rutile GeO2 in P4_2/mnm, No. 136, shear strain of +1.8% between the [001] and [100] directions by r2SCAN (remark: doubtful: the cell may not be fully relaxed) => lowest optical phonon frequency at Γ (imaginary shown as negative) 166.6 cm⁻¹, ⟨ε∞⟩ 4.010 [measured: unstrained GeO2 (P42/mnm): electronic permittivity = 4.4 (along c)]
In4NAs3 in R3m, No. 160, -0.8% equibiaxial strain in (0001) by PBEsol => lowest optical phonon frequency at Γ (imaginary shown as negative) 31.87 cm⁻¹
A15 V3Ge in Pm-3n by PET-OMat-S (machine-learned potential) => lowest optical phonon frequency at Γ (imaginary shown as negative) 120.8 cm⁻¹
Pd5Ni in P4/mmm, No. 123 by HSE06 (remark: doubtful) => lowest optical phonon frequency at Γ (imaginary shown as negative) -152.8 cm⁻¹
GaAlAsSb in Pmc2_1, No. 26 by LDA => lowest optical phonon frequency at Γ (imaginary shown as negative) 48.35 cm⁻¹
Sn4Ge7Si in P3m1, No. 156 by PET-OMat-S (machine-learned potential) => lowest optical phonon frequency at Γ (imaginary shown as negative) 25.44 cm⁻¹
Ti2As3S in P4mm by PBEsol => lowest optical phonon frequency at Γ (imaginary shown as negative) 104.8 cm⁻¹, phonon-limited basal-plane resistivity at room temperature 31.54 micro-ohm cm, phonon contribution to the c-axis resistivity at room temperature 364.0 micro-ohm cm, electron-phonon coupling strength λ 0.451, average distance an electron travels between collisions at room temperature 5.173 nm
ZnInGaGeN4 in Pm, No. 6, cell parameters taken from ZnInGaSnN4 by PET-OMAD-S (machine-learned potential) => lowest optical phonon frequency at Γ (imaginary shown as negative) 105.0 cm⁻¹
orthorhombic PtSi in Pnma, No. 62, -1.5% equibiaxial strain in (100) by SevenNet-l3i5 (machine-learned potential) => lowest optical phonon frequency at Γ (imaginary shown as negative) -38.06 cm⁻¹
NiTe in R-3m, -1% uniaxial strain along [1-100] by HSE06+D3(BJ) => lowest optical phonon frequency at Γ (imaginary shown as negative) 91.90 cm⁻¹
W2CrSi2C5 in P3m1, No. 156, cell parameters taken from W2HfSi2C5 by SevenNet-l3i5 (machine-learned potential) => lowest optical phonon frequency at Γ (imaginary shown as negative) 47.33 cm⁻¹
Ru3CuAl2 in P4/mmm by HSE06 => lowest optical phonon frequency at Γ (imaginary shown as negative) 114.4 cm⁻¹
chalcopyrite MgSiN2 by PBEsol => lowest optical phonon frequency at Γ (imaginary shown as negative) 289.9 cm⁻¹, ⟨ε∞⟩ 4.522, long-wavelength index of refraction (isotropic average) 2.127, optical birefringence (extraordinary minus ordinary) 0.074
TiNb2Ga in P4_2/mmc, No. 131 by MACE-MPA-0 (machine-learned potential) => lowest optical phonon frequency at Γ (imaginary shown as negative) 96.84 cm⁻¹
SnSb2Te4 in R-3m, No. 166, under uniaxial strain of -0.5% in the [1-100] direction by rVV10 => lowest optical phonon frequency at Γ (imaginary shown as negative) 32.88 cm⁻¹
MgCoGe in P4/nmm, +1.5% biaxial strain in the (001) plane by LDA => lowest optical phonon frequency at Γ (imaginary shown as negative) 142.7 cm⁻¹